Simulation summary

With r²SCAN+D3(BJ), we obtain for alpha-CO (-3.6% uniaxial strain along [001]) a median of the optical transition energies of 10.91 eV and a uniaxial tensile stress (negative in compression) of -0.064 GPa.
As measured, ZrMo2 (Fd-3m) has a volume of 18.15 Å³/atom (diffraction). Calculations on C15 ZrMo2 (space group Fd-3m) with MACE-MPA-0 (machine-learned potential) yield a V/N of 18.3 Å3/atom.
With r²SCAN+D3(BJ), we obtain for C28H24N2O4S4 (space group P-1) (remark: doubtful: the cell isn't fully relaxed) a conduction-band effective mass of 2.21 mₑ.
Calculations on a sheet of Au2BrI with PBEsol+D3(BJ)+U (remark: doubtful) yield an ionization potential (IP) of 5.60 eV.
With PBEsol, we obtain for half-Heusler ThRhSb a directionally averaged hole effective mass (harmonic mean) of 0.255 mₑ, an isotropic shear modulus μ (Hill approximation) of 47.36 GPa, a Hill-averaged Young's modulus of 126.2 GPa, a C11 of 215.6 GPa and a C12 of 79.81 GPa.
With r²SCAN-L, we obtain for K$_{2}$BaIrO$_{5}$ (space group Immm, orthorhombic) (at 6 GPa) a V/N of 14.9 Å3/atom.
With MACE-MPA-0 (machine-learned potential), we obtain for Pt$_{5}$Ni$_{2}$ (space group I4/mmm, tetragonal) (+1.5% uniaxial strain along [110]) a strain energy of 1.421 meV per atom and a uniaxial tensile stress (negative in compression) of 2.126 GPa.
Calculations on NiAg$_{8}$ (space group I4/mmm, tetragonal) (+4.5% shear strain between [001] and [100]) with PBEsol yield a near-Fermi-level density of states (DOS, window half-width ≈ 0.2 eV) of 0.336 states/eV per atom, a strain energy of 6.429 meV per atom and a shear stress of 2.799 GPa.
With optPBE-vdW, we obtain for Ce2PdRh5B2 (space group I4/mmm) (remark: doubtful: it includes the strain energy of another functional's geometry) a ΔH$_{f}$ of -0.70 eV atom⁻¹.
Calculations on SrIrGaO$_{6}$ (space group P312, trigonal) with LDA (remark: doubtful: the average over energy may be far from the value at the Fermi level itself, and can even change the other way) yield a near-Fermi-level density of states (DOS, window half-width ≈ 0.2 eV) of 0.679 states/eV per atom.
With optB86b-vdW, we obtain for Mo2IrCo2Pt3 (space group Pmm2) a net magnetic moment μ of 0.45 Bohr magnetons per atom.
Calculations on Rh$_{4}$CuAl$_{3}$ (space group R$\bar{3}$m, rhombohedral) (+1% uniaxial strain along [1-100]) with SG4 yield a near-Fermi-level density of states (DOS, window half-width ≈ 0.2 eV) of 0.375 states/eV per atom.
Calculations on Hf$_{2}$VSe$_{4}$Te$_{2}$ (space group C2/m, monoclinic) with rev-vdW-DF2 yield a ΔH$_{f}$ of -0.91 eV atom⁻¹.
Calculations on CaScAu (space group P-62m) with PBEsol yield a ΔH$_{f}$ of -0.37 eV atom⁻¹.
With HISS, we obtain for Ni3In (space group Pm-3m) (+5.4% shear strain between [110] and [001]) (remark: doubtful) a strain energy of -192.3 meV per atom and a shear stress of 5.333 GPa.
With r²SCAN+D3(BJ), we obtain for TiZr$_{3}$SSe$_{7}$ (space group P3m1, trigonal) (+2.4% biaxial strain in the (0001) plane) a strain energy of 11.87 meV per atom and a ⟨σ$_{∥}$⟩ (tension positive) of 3.140 GPa.
With PBEsol, we obtain for Y2FeMoCSi2 (space group Cm) a V/N of 16.1 Å3/atom.
With PET-OMat-S (machine-learned potential), we obtain for In5N3As2 (space group C2) an isotropic shear modulus μ (Hill approximation) of 35.94 GPa, a Hill-averaged Young's modulus of 93.93 GPa, an isotropic Poisson ratio (VRH) of 0.307, a theoretical Vickers hardness (H$_{v}$, empirical model) of 5.427 GPa, a longitudinal wave speed c$_{L}$ in a polycrystal of 4.557 km s⁻¹ and a v$_{t}$ (polycrystal) of 2.406 km s⁻¹.
With PBEsol, we obtain for MnNi$_{5}$Ga$_{6}$ (space group Immm, orthorhombic) (+1% biaxial strain in the (001) plane) (remark: not the ground state) a net magnetic moment μ of 0.17 Bohr magnetons per atom.
With r2SCAN, we obtain for KBaP (space group F-43m) (-2.4% biaxial strain in the (110) plane) (remark: doubtful) a directionally averaged hole effective mass (harmonic mean) of 1.319 mₑ.
With r2SCAN, we obtain for GaAlNSb (space group Pmn21) (remark: doubtful: the cell's symmetry or starting geometry may have kept it from a lower structure) a R(589 nm) of 50.55 %, an optical constant n at 589 nm of 1.714, an extinction coefficient at 589 nm of 2.549, an optical constant n at 193 nm of 1.388 and an extinction coefficient at 193 nm of 1.913.
Calculations on Hf$_{2}$FePtSb$_{2}$ (space group I$\bar{4}$2d, tetragonal) (+1.2% biaxial strain in the (001) plane) with AK13 (remark: doubtful) yield a directionally averaged hole effective mass (harmonic mean) of 0.399 mₑ.
With PBEsol, we obtain for Cr4AgZnO8 (space group F-43m) a net magnetic moment μ of 0.79 Bohr magnetons per atom.
With BEEF-vdW, we obtain for Mn$_{4}$FePt$_{3}$ (space group Pmmm, orthorhombic) a near-Fermi-level density of states (DOS, window half-width ≈ 0.2 eV) of 0.747 states/eV per atom, a spin polarisation near the Fermi level of 50.75 % and a largest local magnetic moment (spin contribution) of 3.685 Bohr magnetons.